formula  symmetry  case  observed  theory  remark  result
InGaAlAs3  P3m1  (11-20) surface, 4.1 Å film  -  PBE+D3(BJ)  -  theoretical band gap 1.76 eV
Cs$_{4}$SnGeCl$_{12}$  R$\bar{3}$m, #166  -  -  r2SCAN+D3(BJ)-ATM  -  electron effective mass 0.65 m_e
BaSi2  P6/mmm  -  volume 26.87 Å³/atom (diffraction)  PBEsol  -  volume 24.2 Å³/atom
Co$_{3}$O$_{4}$  Fd$\bar{3}$m, #227  neutral B at an interstitial site, calculated in a cell of 28 atoms  -  PBE  -  theoretical gap between filled and empty levels 0.000 eV
BaSrZrTiO$_{6}$  Pmmm, #47  -  -  PBE+U  -  electron effective mass 0.61 m_e
Cd3SeTe2  P3m1  (11-20) surface, 9.2 Å film  -  bond-order (force field)  -  surface energy 0.60 J/m2
HfZrSi$_{2}$ (100) surface  Pmn2$_{1}$, #31  7.5 Å thick film  -  PET-OMAD-S (machine-learned potential)  -  surface energy 2.00 J/m2
MnFeNi$_{2}$ (100) surface  I$\bar{4}$m2, #119  5.3 Å thick film  -  r2SCAN  doubtful: it includes the strain energy of another functional's geometry  surface energy 2.25 J/m2
CaMoS$_{2}$Cl (100) surface  I$\bar{4}$m2, #119  7.6 Å thick film  -  LDA  -  electron affinity 5.05 eV
Sb$_{2}$Se$_{2}$Te  -  substitutional Si impurity at the Sb site (next to 6 Se) in a sheet, -1.6% in-plane biaxial strain, 12.5% Si doping  -  LDA  doubtful  work function 5.20 eV
Hf$_{5}$ZrNi$_{3}$Pt$_{3}$Ge$_{6}$  Pmm2, #25  -  -  r2SCAN  -  formation energy -0.93 eV/atom
BiTaSe$_{4}$  Cm, #8  -  -  PBE+D3(BJ)  -  volume 25.1 Å³/atom
cinnabar (HgS)  -  (10$\bar{1}$0) surface plane, 8.3 Å thick film  -  PBEsol  -  electron affinity 4.53 eV
monoclinic MoTe$_{2}$  -  2D sheet, 2-layer stack  -  LDA  -  cleavage energy 0.25 J/m2
WS$_{2}$  -  neutral vacancy on the S sublattice in a sheet, +1.2% in-plane biaxial strain, 36-atom supercell  -  PBEsol  -  height between the outermost atoms 3.210 Å; mean outward shift of the defect site's first shell of neighbours -0.023 Å; largest shift of a host atom 0.080 Å
Cd$_{2}$SSe  P4/mmm, #123  substitutional As impurity at the S site, dopant: As, 25%  -  PBE  doubtful  density of states within about 0.4 eV of the Fermi level 0.311 states/eV per atom
2H-SnS2  P-3m1  Al substituting for Sn, under -1.6% of biaxial strain in the (0001) plane, 1 in 18  -  PBE+D3(BJ)  -  lattice constant a 3.609 Å; lattice constant c 5.822 Å; mean distance from the doped site to its 6 nearest neighbours 2.451 Å; change in volume per atom -1.109 %
K$_{2}$RbCl$_{3}$ (110) surface  I4/mmm, #139  9.5 Å thick film  -  HSE06@PBE  -  theoretical smallest direct gap 6.146 eV
TaNbN$_{2}$ (100) surface  Imm2, #44  5.9 Å thick film  -  PET-OMat-S (machine-learned potential)  -  surface energy 2.64 J/m2
alpha-GeS  -  2D sheet, 3-layer stack  bulk GeS (Pnma): smallest direct gap 1.7 eV (single crystal, 20 K, photoreflectance)  HSE06@PBE  -  theoretical smallest direct gap 1.989 eV
orthorhombic BiF$_{3}$ (001) surface  -  7.6 Å thick film  -  HSE06  -  theoretical band gap 5.73 eV
InAlCTe  R3m  neutral Te vacancy, 28-atom cell  -  PBEsol  -  density of states within about 0.4 eV of the Fermi level 0.214 states/eV per atom
W2S3Se  Cm  -  -  PET-MAD-S 1.6+D3(BJ) (machine-learned potential)  -  volume 18.5 Å³/atom
WSSe  R3m, #160  2D sheet, 3-layer stack  WSSe (R3m): optical gap 1.84 eV (film, 1 layer, photoluminescence band centre)  HSE06@PBE  -  theoretical band gap 0.99 eV